Calculated properties

monoclinic Au2InSb in Pm was studied in r2SCAN, where its unit-cell edge length a equals 4.134 Å, its b-axis lattice constant equals 3.952 Å, its c equals 5.582 Å, its mass density equals 11.85 g/cm³ and its average nearest-neighbor distance ⟨d_NN⟩ equals 2.803 Å.
Within HSE06, monoclinic RhSnTe in P2_1/c (at 1 GPa) is found to have a unit-cell edge length a of 6.658 Å, a b-axis lattice constant of 6.588 Å, a c of 6.749 Å, a mass density of 8.827 g/cm³, an average nearest-neighbor distance ⟨d_NN⟩ of 2.610 Å and a shortest Rh–X distance (X in the first shell) of 2.590 Å.
rhombohedral AgGa2InSc4 in R-3m (at 12 GPa) was studied in r2SCAN, where its unit-cell edge length a equals 4.652 Å, its c equals 22.90 Å, its mass density equals 6.289 g/cm³, its average nearest-neighbor distance ⟨d_NN⟩ equals 2.803 Å, its shortest Sc–X distance (X in the first shell) equals 2.786 Å and its first-shell Sc bond distance (max.) equals 3.368 Å.
Measurements on H6NaO6P (orthorhombic, P212121) at ambient pressure find a density of 1.91 g/cm³ (298 K). Measurements on H6NaO6P (P212121) find a = 6.606, b = 7.275, c = 11.384 Å (diffraction, on the paper's own axes). Within r2SCAN, orthorhombic H6NaO6P in P2_12_12_1 (at 5 GPa) is found to have a unit-cell edge length a of 5.910 Å, a b-axis lattice constant of 6.898 Å, a mass density of 2.265 g/cm³, an average nearest-neighbor distance ⟨d_NN⟩ of 1.186 Å, a shortest Na–X distance (X in the first shell) of 2.233 Å and a first-shell Na bond distance (max.) of 2.322 Å.
Within r2SCAN+rVV10, W2CrSe4Te2 in P3m1 is found to have a unit-cell edge length a of 3.351 Å, a c of 20.78 Å, a mass density of 8.139 g/cm³, an average nearest-neighbor distance ⟨d_NN⟩ of 2.560 Å, a shortest Cr–X distance (X in the first shell) of 2.594 Å and a first-shell Cr bond distance (max.) of 2.594 Å.
In experiments on B2Cr (P6/mmm), the density is 5.15 g/cm³. Within PBEsol, orthorhombic B2Cr in Cmmm (spins up-up-down-down) is found to have a unit-cell edge length a of 2.934 Å, a b-axis lattice constant of 5.102 Å, a c of 2.999 Å, a mass density of 5.445 g/cm³ and an average nearest-neighbor distance ⟨d_NN⟩ of 1.884 Å.
Within HSE06+D3, orthorhombic CFN in Imm2 (remark: doubtful: two programs disagree under rVV10) is found to have a unit-cell edge length a of 4.262 Å.
Within r2SCAN, Al3Sc2In2N7 in I4/mmm (+0.75% biaxial strain in the (001) plane) is found to have a unit-cell edge length a of 3.158 Å, a c of 30.14 Å, a mass density of 5.508 g/cm³, an average nearest-neighbor distance ⟨d_NN⟩ of 2.047 Å, a shortest N–X distance (X in the first shell) of 1.900 Å and a first-shell N bond distance (max.) of 2.402 Å.
In experiments on Mg2As2O7 (C2/m), a = 6.567, b = 8.524, c = 4.739 Å (X-ray diffraction, on the paper's own axes). In experiments on unstrained Mg2As2O7 (thortveitite type, C2/m), the density is 4.004 g/cm³ (X-ray density). thortveitite-type Mg2As2O7 in C2/m (-1% uniaxial strain along [010]) was studied in r2SCAN, where its unit-cell edge length a equals 6.546 Å, its b-axis lattice constant equals 8.452 Å, its c equals 4.801 Å, its mass density equals 3.986 g/cm³, its average nearest-neighbor distance ⟨d_NN⟩ equals 1.750 Å and its shortest O–X distance (X in the first shell) equals 1.680 Å.
Within HSE06, wolframite-type O4ScTa (-1.2% uniaxial strain along [010]) is found to have a unit-cell edge length a of 4.833 Å, a b-axis lattice constant of 5.631 Å, a c of 5.123 Å, a mass density of 6.909 g/cm³, an average nearest-neighbor distance ⟨d_NN⟩ of 1.953 Å and a shortest Ta–X distance (X in the first shell) of 1.890 Å.
Within r2SCAN, Al3Ga3N3P2As in P1 is found to have a unit-cell edge length a of 6.124 Å, a b-axis lattice constant of 7.033 Å, a c of 8.542 Å, a mass density of 4.235 g/cm³ and an average nearest-neighbor distance ⟨d_NN⟩ of 2.043 Å.
orthorhombic CrHf2N4Ti in Pmm2 (+1.6% biaxial strain in the (100) plane) was studied in PBEsol, where its unit-cell edge length a equals 3.058 Å, its b-axis lattice constant equals 4.464 Å, its c equals 6.175 Å, its mass density equals 10.11 g/cm³, its average nearest-neighbor distance ⟨d_NN⟩ equals 2.129 Å and its shortest N–X distance (X in the first shell) equals 2.061 Å.
Within r2SCAN, SnSi8C in R3m (-2.4% uniaxial strain along [11-20]) is found to have a unit-cell edge length a of 3.786 Å, a c of 47.15 Å, a mass density of 3.077 g/cm³, an average nearest-neighbor distance ⟨d_NN⟩ of 2.238 Å, a shortest Sn–X distance (X in the first shell) of 2.476 Å and a first-shell Sn bond distance (max.) of 2.578 Å.
Within r2SCAN, tetragonal Ag2CdSnTe4 in I-42m (+1% uniaxial strain along [001]) is found to have a unit-cell edge length a of 6.428 Å, a c of 13.16 Å, a mass density of 5.846 g/cm³, an average nearest-neighbor distance ⟨d_NN⟩ of 2.793 Å, a shortest Ag–X distance (X in the first shell) of 2.781 Å and a first-shell Ag bond distance (max.) of 2.781 Å.
In the lab, C12H10Cl2HgN2O4 (P-1) shows a = 3.83, b = 6.563, c = 14.583 Å (single crystal, 298 K, single-crystal X-ray diffraction, on the paper's own axes). Within r2SCAN+D3(BJ), triclinic C12H10Cl2HgN2O4 in P-1 (at 1.5 GPa) is found to have a unit-cell edge length a of 3.653 Å, a b-axis lattice constant of 6.261 Å, a c of 14.25 Å, a mass density of 2.725 g/cm³, an average nearest-neighbor distance ⟨d_NN⟩ of 1.264 Å and a shortest N–X distance (X in the first shell) of 1.327 Å.
Within HSE06, tetragonal Cl2Rb in I4/mmm (+3% biaxial strain in the (110) plane) is found to have a unit-cell edge length a of 4.690 Å, a c of 22.33 Å, a mass density of 2.116 g/cm³, an average nearest-neighbor distance ⟨d_NN⟩ of 2.765 Å, a shortest Cl–X distance (X in the first shell) of 2.036 Å and a first-shell Cl bond distance (max.) of 2.992 Å.
trigonal C7Si9 in P3m1 was studied in r2SCAN+rVV10, where its unit-cell edge length a equals 2.819 Å, its average nearest-neighbor distance ⟨d_NN⟩ equals 1.885 Å, its shortest C–X distance (X in the first shell) equals 1.540 Å and its first-shell C bond distance (max.) equals 1.910 Å.
Within r2SCAN, tetragonal Ag4Cu4Rh in I4/mmm is found to have a unit-cell edge length a of 8.026 Å, a c of 4.007 Å, a mass density of 10.15 g/cm³ and an average nearest-neighbor distance ⟨d_NN⟩ of 2.601 Å.
Within PBEsol, orthorhombic Co2Ni3W2 in Cmmm (spins parallel) is found to have a unit-cell edge length a of 3.792 Å, a b-axis lattice constant of 17.29 Å, a c of 2.556 Å, a mass density of 13.12 g/cm³ and an average nearest-neighbor distance ⟨d_NN⟩ of 2.414 Å.
Within rVV10, VHf2SeS5 in Cm (at 3 GPa) is found to have a unit-cell edge length a of 6.137 Å, a b-axis lattice constant of 10.59 Å, a c of 5.626 Å, a mass density of 5.878 g/cm³, an average nearest-neighbor distance ⟨d_NN⟩ of 2.456 Å and a shortest V–X distance (X in the first shell) of 2.413 Å.
Within r2SCAN, orthorhombic ordered Ga0.5Al0.5As0.5Sb0.5 in Pmc2_1 is found to have a unit-cell edge length a of 4.176 Å, a b-axis lattice constant of 7.220 Å, a c of 6.878 Å, a mass density of 4.699 g/cm³ and an average nearest-neighbor distance ⟨d_NN⟩ of 2.517 Å.
When ZrRuP (P-62m) is measured, a = 6.459, c = 3.778 Å (Fe2P type, 298 K). h-ZrRuP in P-62m was studied in r2SCAN, where its unit-cell edge length a equals 6.448 Å, its c equals 3.806 Å, its mass density equals 8.116 g/cm³, its average nearest-neighbor distance ⟨d_NN⟩ equals 2.545 Å, its shortest Ru–X distance (X in the first shell) equals 2.472 Å and its first-shell Ru bond distance (max.) equals 3.013 Å.
Within r2SCAN, trigonal Ge3Sn4 in P-3m1 is found to have a unit-cell edge length a of 4.118 Å, a c of 11.78 Å, a mass density of 6.646 g/cm³ and an average nearest-neighbor distance ⟨d_NN⟩ of 2.856 Å.
rhombohedral Ge2Mg in R-3m was studied in PBEsol, where its unit-cell edge length a equals 3.908 Å, its c equals 14.02 Å, its mass density equals 4.555 g/cm³, its average nearest-neighbor distance ⟨d_NN⟩ equals 2.648 Å and its shortest Mg–X distance (X any atom) equals 2.855 Å.